crystal & symmetry & case & functional & remark & V/N [Å3/atom] & experiment \\
\hline
MgCo2In & #225 & - & r²SCAN+rVV10 & - & 13.8 & - \\
ZrCdGa2 & #123 & - & BEEF-vdW & - & 18.9 & - \\
Al5InAs6 & P-31m & - & BEEF-vdW & - & 19.7 & - \\
AlInSi2O7 & #5 & - & MACE-MPA-0 (machine-learned potential) & - & 11.0 & - \\
Ta2V & #129 & - & r2SCAN & - & 16.6 & - \\
CaMgTe2 & #166 & biaxially strained by -1.2% in the (0001) plane & PBEsol & - & 28.0 & - \\
ZrO2 & #137 & - & r2SCAN & doubtful: two programs disagree under PBEsol & 11.3 & volume = 11.16 Å³/atom (diffraction) \\
Cu4ZrS4 & I-42m & +1.6% biaxial strain in the (110) plane & r2SCAN & - & 18.7 & - \\
ordered KMg0.5Zn0.5F3 & #225 & - & PET-OMAD-S (machine-learned potential) & - & 13.0 & - \\
Ir2Mg3 & P-3m1 & - & PET-OMat-S (machine-learned potential) & - & 18.4 & - \\
ordered In0.5Al0.5MoO4 & #164 & - & TPSS & - & 16.6 & - \\
ScCu5 & #216 & - & MACE-MPA-0 (machine-learned potential) & - & 13.7 & - \\
RhPdCuAl & #216 & - & optB88-vdW & - & 13.7 & - \\
InGa2N3 & #156 & biaxially strained by +2.4% in the (0001) plane & PBEsol+D3(BJ) & - & 13.1 & - \\
MgPbP2 & #122 & - & PBEsol & - & 26.2 & - \\
TiVRu2N2 & Imm2 & - & r2SCAN & - & 11.2 & - \\
La4Se3OAt4 & Cm & - & HSE06+D3(BJ) & - & 34.9 & - \\
chalcopyrite CuInSe2 & - & - & r2SCAN & - & 24.6 & volume = 24.30 Å³/atom (293 K, diffraction) \\
AgGa2AsTe2 & #119 & - & r2SCAN & - & 27.9 & - \\
MgCd2Se3 & #36 & biaxially strained by +2% in the (001) plane & PET-OMAD-S (machine-learned potential) & - & 28.1 & - \\
ordered Cs0.5RbNa1.5Sb & #166 & - & vdW-DF3-opt2 & - & 42.0 & - \\
CrTiSi3C5 & #156 & biaxially strained by -1% in the (0001) plane & HSE06 & - & 10.9 & - \\
Ir2CoAl3 & #123 & - & MS0 & - & 12.7 & - \\
ordered Zr0.5Ti0.5AgSi2 & #99 & - & HSE06 & - & 16.0 & - \\